Computed values

[PET-OMat-S (machine-learned potential)] Ti2Si3C5 (P3m1), +1% uniaxial strain along [0001]: atomic volume = 11.6 A^3/atom
[CHGNet 0.3.0 (machine-learned potential)] Ni2IrFe (#25), at 3 gigapascals: atomic volume = 11.6 A^3/atom
[PET-OMat-S (machine-learned potential)] RuPt3GeSi3 (Pm) (remark: without LO-TO splitting): highest-frequency Γ mode without LO–TO splitting = 396 cm⁻¹
[r2SCAN meta-GGA] Zn2Hg2S3Se (#156) (remark: without LO-TO splitting): highest-frequency Γ mode without LO–TO splitting = 326 cm⁻¹
[TASK] InBr (Cmcm): calculated bandgap = 2.14 eV; vs experimental value: band gap 2.13 eV (single crystal, 2 K, wavelength-modulated absorption)
[DFT-LDA] Si (#221): atomic volume = 15.6 A^3/atom; vs experimental value: Si (Fd-3m): volume 20.02 Å³/atom (300 K, diffraction)
[PET-OMat-S (machine-learned potential)] TaCu (P63/mmc): formation energy per atom = 0.62 eV/atom
[GW (G₀W₀@LDA)] zinc-blende GaP (F-43m): calculated minimum direct band gap = 2.848 eV; vs experimental value: smallest direct gap 2.78 eV (E0 end point of the alloy series)
[DFT-LDA] Ni6SbTe2 (I4mm), +2% biaxial strain in the (110) plane, other dimensions held: mean NN distance = 2.526 Å, minimum first-shell coordination distance d_min of Te = 2.476 Å, d_max from Te to its first coordination shell = 2.696 Å
[rSCAN] Mn2CaAs2 (#164): max. atomic spin moment ms = 4.028 μB
[vdW-DF-C09] PdNiSi2 (Pmn21): density of states within about 0.2 eV of the Fermi energy = 0.264 states/eV per atom
[MACE-MPA-0+D3(BJ) (machine-learned potential)] TiHfSr2O6 (#87): atomic volume = 12.8 A^3/atom